Simulation summary

CdO6Sr5 [No. 12] by DFT-r2SCAN (remark: without LO-TO splitting) → top optical phonon 442 cm⁻¹
Ge4HfNi2Ti [No. 99], at 10 GPa by DFT-r2SCAN (remark: without LO-TO splitting) → top optical phonon 300 cm⁻¹
Ag2BaP2 [No. 139], on the lattice of BaCu2P2 by DFT-PBEsol (remark: without LO-TO splitting) → top optical phonon 247 cm⁻¹
CaRh3Sn2 [No. 183] by DFT-PBEsol (remark: without LO-TO splitting) → top optical phonon 253 cm⁻¹
AsIn7N2P4 [No. 160] by DFT-PBEsol (remark: without LO-TO splitting) → top optical phonon 500 cm⁻¹
Cs2H2S [No. 139] by PET-OMAD-S (machine-learned potential) (remark: without LO-TO splitting) → top optical phonon 4087 cm⁻¹
La2MgO6Ti [No. 148] by MACE-MPA-0 (machine-learned potential) (remark: without LO-TO splitting) → top optical phonon 696 cm⁻¹ [expt.: La2MgO6Ti (P21/c): highest zone-centre phonon = 722.2 cm⁻¹ (powder, Raman)]
Pt2SSe3 [No. 164] by rVV10 (remark: without LO-TO splitting) → top optical phonon 297 cm⁻¹
Cu2Ge2STe3 [No. 160] by DFT-r2SCAN (remark: without LO-TO splitting) → top optical phonon 204 cm⁻¹
Hg2S5Zn3 [No. 160], -1% uniaxial strain along [11-20] by DFT-r2SCAN (remark: without LO-TO splitting) → top optical phonon 339 cm⁻¹
As4BeGe2Mg [No. 82] by DFT-r2SCAN (remark: without LO-TO splitting) → top optical phonon 475 cm⁻¹
AlIrLiTa [No. 216], at 12 GPa by PBEsol+D3(BJ)-ATM (remark: without LO-TO splitting) → top optical phonon 500 cm⁻¹
CuIn [No. 191] by PET-OMat-S (machine-learned potential) (remark: without LO-TO splitting) → top optical phonon 198 cm⁻¹
AsC2Lu4Sb [No. 187] by DFT-PBEsol (remark: without LO-TO splitting) → top optical phonon 512 cm⁻¹
Lu3Zr [Pm-3m], on the lattice of Sc3Zr by DFT-r2SCAN (remark: without LO-TO splitting) → top optical phonon 147 cm⁻¹
Al2Ga2N3P [No. 35] by DFT-PBEsol (remark: without LO-TO splitting) → top optical phonon 593 cm⁻¹